DFT results

Calculations on C10H6P4O4 (Fmmm) with HSE06+D3(BJ) yield a theoretical minimum direct band gap of 0.650 eV and a hole effective mass (harmonic mean over directions) of 0.253 m₀.

Calculations on Ac2SeTeF2 (P-3m1) with hybrid DFT (HSE06) yield a theoretical minimum direct band gap of 2.274 eV, a Voigt–Reuss–Hill shear modulus of 40.37 GPa, an E_VRH of 102.6 GPa, an elastic constant C11 of 142.4 GPa, an elastic constant C12 of 64.38 GPa and an elastic constant C13 of 41.20 GPa.

When InSe (layered) is measured, the smallest direct gap is 1.42 eV (optical). With HISS, we obtain for InSe (indium monoselenide) (C2/m) (remark: doubtful: the k-points may have missed a band edge, or a crossing of bands) a theoretical minimum direct band gap of 2.425 eV.

Calculations on Pb3SSe2 (P-3m1) (+1.5% biaxial strain in (0001), no Poisson relaxation) with PBEsol0 yield a theoretical minimum direct band gap of 1.300 eV.

With hybrid DFT (HSE06), we obtain for Ta2SnO6 (C2/c) a theoretical minimum direct band gap of 3.147 eV and a hole effective mass (harmonic mean over directions) of 1.134 m₀.

With DFT (r2SCAN), we obtain for BaCaPb (Pnma) (at 4 GPa) a theoretical minimum direct band gap of 0.459 eV.

Calculations on Ge3Si (C2/m) (+0.5% axial strain in the [100] direction) with DFT-PBEsol yield a theoretical minimum direct band gap of 0.418 eV.

Calculations on C4H8N10O8 (P-1) (+3% biaxial strain in (001), no Poisson relaxation) with DD-r²SCANH yield a theoretical minimum direct band gap of 5.606 eV.

With r²SCAN0, we obtain for Cu4Cd2SnSiS2Se6 (Cm) (+2% axial strain in the [001] direction) a theoretical minimum direct band gap of 2.066 eV.

With HSE06+D3, we obtain for TeAsI (C2/m) a theoretical minimum direct band gap of 1.333 eV and a hole effective mass (harmonic mean over directions) of 0.925 m₀.

As measured, unstrained PbO (P4/nmm) has a smallest direct gap of 2.84 eV (300 K, optical absorption). With rev-vdW-DF2, we obtain for beta-PbO (Pbcm) (+1.6% uniaxial strain along [001], other dimensions held) a theoretical minimum direct band gap of 2.209 eV.

Calculations on CaSc2O4 (Fd-3m) with DFT-PBEsol yield a theoretical minimum direct band gap of 3.988 eV.

In experiments on unstrained CdTe (zincblende, F-43m), the band gap is 1.43 eV (298 K). With DFT (LDA), we obtain for zinc-blende cadmium telluride (F-43m) (+3% [001]/[110] shear strain) a theoretical minimum direct band gap of 0.558 eV.

With r²SCAN+rVV10, we obtain for SnMoS4 (Cm) a theoretical minimum direct band gap of 1.185 eV.

With hybrid DFT (HSE06), we obtain for Y2WO6 (yttrium oxytungstate) (C2/m) a theoretical minimum direct band gap of 3.476 eV.

Calculations on FrAgSnCl2F4 (C2) (biaxially strained by +1.6% in the (001) plane) with hybrid DFT (HSE06) yield a theoretical minimum direct band gap of 4.396 eV.